Computed values

* LuVPO (space group Pmma): BEEF-vdW maximum local spin moment 2.205 μB
* Li3PuO4 (space group I4/mmm, No. 139): PBEsol+U maximum local spin moment 3.578 μB
* TaNbV2O6 (space group R3), spins alternating (0001) planes: r²SCAN maximum local spin moment 2.257 μB, relative energy vs. FM start 13.09 meV per V atom
* TiTa4Fe5 (space group P4/mmm, No. 123): GGA-PBEsol maximum local spin moment 1.130 μB
* mu-Nb6Co7 (space group R-3m, No. 166), under uniaxial strain of +2% in the [0001] direction: GGA-PBEsol (remark: doubtful) maximum local spin moment 0.000 μB, spin polarisation of the electronic states near the Fermi level -1.69 %
* NbZrTi2O8 (space group P422, No. 89): MN15 maximum local spin moment 0.784 μB
* Rb2VBr5 (space group I4mm), -1.6% uniaxial strain along [001]: HSE maximum local spin moment 1.995 μB
* CuCoCl3 (space group Cmc21): r2SCAN+D3(BJ) maximum local spin moment 2.523 μB
* MnNiTe2O8 (space group P-3m1), on the lattice of MnNiSe2O8: HSE maximum local spin moment 4.494 μB
* CoCuO4 (space group I41md, No. 109), at 4 GPa: HSE03 maximum local spin moment 0.814 μB
* Rb2RuI6 (space group Fm-3m, No. 225): DFT-LDA maximum local spin moment 1.272 μB
* rosiaite-type nickel antimonate (space group P-31m, No. 162): HSE maximum local spin moment 1.775 μB; vs expt.: NiSb2O6 (P42/mnm): ordered moment 1.6 μB (for Ni, 1.5 K, neutron powder diffraction)
* CrCo (space group Pm-3m), on the lattice of CrAl: HSE maximum local spin moment 3.661 μB
* wurtzite manganese telluride (space group P63mc, No. 186): LAK (remark: not the ground state) maximum local spin moment 4.449 μB; vs expt.: MnTe (NiAs type, P63/mmc): ordered moment 5 μB (for Mn)
* Ti2Re2S3Te5 (space group P3m1, No. 156): HSE (remark: doubtful) maximum local spin moment 0.917 μB
* W2MoVTe8 (space group P3m1, No. 156), ε_biax = -0.75% in the (0001) plane: rev-vdW-DF2 maximum local spin moment 0.748 μB, energy difference ΔE with respect to the unstrained lattice 1.362 meV/atom, mean in-plane stress (negative in compression) -1.101 GPa
* MnGaNO (space group Pca21, No. 29): HSE (remark: not the ground state) maximum local spin moment 4.516 μB, median optical transition energy E_med 8.822 eV
* K6Fe2O5 (space group Cm, No. 8): r²SCAN maximum local spin moment 3.451 μB
* Heusler FeCo2Ge (space group Fm-3m, No. 225): PBEsol+SOC maximum local spin moment 2.798 μB, magnitude of the largest atomic orbital magnetic moment 0.071 μB
* LiFeCrF6 (space group C2/c): PBE+U maximum local spin moment 3.800 μB
* Cs2UI6 (space group Fm-3m, No. 225): PBEsol+SOC maximum local spin moment 1.702 μB, magnitude of the largest atomic orbital magnetic moment 3.353 μB
* C14H8Fe2N6O4S4 (space group P-1, No. 2): r2SCAN+SOC maximum local spin moment 2.698 μB, magnitude of the largest atomic orbital magnetic moment 0.019 μB
* Li2MnSiSe4 (space group I-42m, No. 121), ε_biax = +2.25% in the (001) plane: MS2 maximum local spin moment 4.318 μB
* IrPt12Ga3 (space group P4/mmm, No. 123): r²SCAN (remark: doubtful: a missing or small moment may come from starting with too little spin, or none) maximum local spin moment 0.000 μB
* CdNi2Br6 (space group P-31m): optB88-vdW+U maximum local spin moment 1.628 μB
* Ti2Nb2CrN5 (space group R-3m), R-3m order with 29% unlike pairs: HSE maximum local spin moment 2.427 μB
* C14H24N2NiO15P4 (space group C2/c, No. 15), (001) in-plane biaxial strain of +2%, no out-of-plane cell relaxation: r2SCAN+rVV10 maximum local spin moment 1.687 μB
* Cu2MnSiS3Se (space group Cm, No. 8), at 5 GPa: optPBE-vdW maximum local spin moment 4.103 μB
* cobalt metastannate (CoSnO3) (space group R-3, No. 148): HSEsol maximum local spin moment 2.730 μB
* MgBeMn2Te4 (space group Cm): r2SCAN50 maximum local spin moment 4.654 μB
* KRbMnF5 (space group Pmmm, No. 47): GGA-PBEsol maximum local spin moment 3.645 μB
* sodium hexafluoroiridate(IV) (Na2IrF6) (space group P-31m, No. 162), ε_biax = +0.5% in the (0001) plane: HSE maximum local spin moment 0.633 μB, energy difference ΔE with respect to the unstrained lattice 0.123 meV/atom, mean in-plane stress (negative in compression) 0.296 GPa